DFT results

Sr2YNbO6 (space group P21/c) / r2SCAN meta-GGA / average volume per atom: 14.1 Å³ per atom; vs experiment: volume = 14.05 Å³/atom (293 K, diffraction)
orthorhombic sodium sulfide (space group Amm2) / r2SCAN meta-GGA / ΔE_f: -1.23 eV per atom; vs experiment: Na2S (Fm-3m): formation enthalpy = -373.2 kJ/mol (298 K)
rhombohedral potassium aluminum hydride (KAlH3) (space group R-3m) / r2SCAN meta-GGA / net spin moment: 0.00 Bohr magnetons per atom
tetragonal rubidium lithium copper sulfide (Rb2LiCuS2) (space group P-4m2) / r2SCAN meta-GGA / average volume per atom: 22.6 Å³ per atom
monoclinic intermetallic UAu2Bi7 (space group C2/m) / r2SCAN meta-GGA / largest site-resolved magnetic moment: 2.52 Bohr magnetons / net magnetization: 0.00 T / modulus of the electron spin polarization P(E_F): 0.0 % / FM stabilisation energy against the most favourable competing order: -24 meV per magnetic atom
monoclinic Fe3Br5F2 (space group P2/m) / r2SCAN+U+rVV10 / largest site-resolved magnetic moment: 3.97 Bohr magnetons / net magnetization: 0.15 T / FM stabilisation energy against the most favourable competing order: -2 meV per magnetic atom
tetragonal intermetallic Ni3Cu (space group P4/nmm) / r2SCAN meta-GGA / ΔE_f: 0.01 eV per atom
hexagonal TiWGeC (space group P6_3mc) / r2SCAN meta-GGA / mass per unit volume: 9.96 g/cm3 / decomposition energy ΔE_d (compound minus competing phases): 54 meV/atom / cohesive energy (E_coh): 6.49 eV per atom / electronic density of states at the Fermi level N(E_F): 0.28 per eV per atom
orthorhombic cesium tetrachlorochromate(II) (space group Cmce) / r2SCAN+rVV10 (remark: the magnetic order is undecided) / net spin moment: 0.57 Bohr magnetons per atom
orthorhombic cesium lithium chloride (CsLi4Cl5) (space group Cmmm) / DFT (PBE) / mass per unit volume: 2.43 g/cm3 / decomposition energy ΔE_d (compound minus competing phases): 29 meV/atom / cohesive energy (E_coh): 3.31 eV per atom
monoclinic lithium silver fluoride (LiAgF4) (space group C2/m), without spin polarization / r2SCAN meta-GGA / mass per unit volume: 4.32 g/cm3 / cohesive energy (E_coh): 3.21 eV per atom
FeThI5Cl (space group P1) / r2SCAN+U (remark: the magnetic order is undecided) / largest site-resolved magnetic moment: 3.61 Bohr magnetons / net magnetization: 0.13 T / FM stabilisation energy against the most favourable competing order: 0.0 meV per magnetic atom